Calculated properties

Within GGA-PBEsol, TaNbPd3 (P4mm, no. 99) is found to have a heat of formation of -0.4 eV per atom.
Within MACE-MPA-0 (machine-learned potential), MnPd2In (I4/mmm) (remark: doubtful: it relaxed to a cell whose proportions differ from the given one's by over 8%) is found to have a heat of formation of -0.4 eV per atom.
Within PET-MAD-S 1.6 (machine-learned potential), Ag5SbSe4 (C2/m) is found to have a heat of formation of -0.1 eV per atom.
ZrSn2S4Se2 (Cm, no. 8) was studied in DFT-LDA (remark: doubtful: it includes the strain energy of another functional's geometry), where its heat of formation equals -0.8 eV per atom.
Within SevenNet-0 (machine-learned potential), NbNi7 (Fm-3m, no. 225) is found to have a heat of formation of -0.1 eV per atom.
Within MACE-MPA-0 (machine-learned potential), TaAsSe (P4/nmm, no. 129) is found to have a heat of formation of -0.3 eV per atom.
Within HSE, BaMgSi (P63/mmc, no. 194) (remark: doubtful: it includes the strain energy of another functional's geometry) is found to have a heat of formation of -0.4 eV per atom.
Ti4MnMoNi2 (P4/mmm, no. 123) was studied in SevenNet-l3i5 (machine-learned potential), where its heat of formation equals -0.4 eV per atom.
Within RPA@PBEsol, Mn2CoZnC (P4/mmm, no. 123) (remark: doubtful: it includes the strain energy of another functional's geometry) is found to have a heat of formation of 0.0 eV per atom.
Within r²SCAN, La2Li3AlGa4 (P-4m2, no. 115) is found to have a heat of formation of -0.5 eV per atom.
Within PET-OMat-S (machine-learned potential), Ba2AgPd3Zn4 (C222, no. 21) is found to have a heat of formation of -0.4 eV per atom.
SrAg2SiO3Se (P1) was studied in r²SCAN, where its heat of formation equals -1.8 eV per atom.
Within rev-vdW-DF2, TiSe2 (R-3m) is found to have a heat of formation of -1.1 eV per atom.
Within GGA-PBEsol, BiTe (P63/mmc, no. 194) is found to have a heat of formation of 0.0 eV per atom. When BiTe (P-3m1) is measured, the formation enthalpy is -34 kJ/mol, or -0.1762 eV/atom (298 K, EMF of concentration cells).
Within GGA-PBEsol, Ni12Ag3Sn (P4/mmm, no. 123) is found to have a heat of formation of 0.1 eV per atom.
Hf3Pt2CoAl3 (P-62m, no. 189) was studied in optB88-vdW, where its heat of formation equals -0.9 eV per atom.